rev-vdW-DF2 predicts that rock-salt ZnO has a volume per atom of 10.0 Å³ per atom. When ZnO (P63mc) is measured, the volume is 11.90 Å³/atom (298 K, diffraction). OFR2 gives fluorite-type In2Au a volume per atom of 23.3 Å³ per atom. Experimentally, In2Au (Fm-3m) has a volume of 22.91 Å³/atom (diffraction). HSE06 hybrid DFT predicts that Ir2NbTaLa [F222, orthorhombic] has a volume per atom of 21.1 Å³ per atom. GGA-PBEsol predicts that Y3TiN4 [Pm, monoclinic] has a volume per atom of 15.4 Å³ per atom. GGA-PBEsol predicts that PdPtAgTa [I-4m2, tetragonal] has a volume per atom of 15.5 Å³ per atom. GGA-PBEsol predicts that PbTlTeCl [R3m, rhombohedral] has a volume per atom of 32.9 Å³ per atom. GGA-PBEsol gives Nb8AsP7 [Cmm2] (at 3 GPa) a volume per atom of 15.5 Å³ per atom. DFT-LDA predicts that AlP [P42/mnm] (-1.5% biaxial strain in the (100) plane) has a volume per atom of 20.7 Å³ per atom.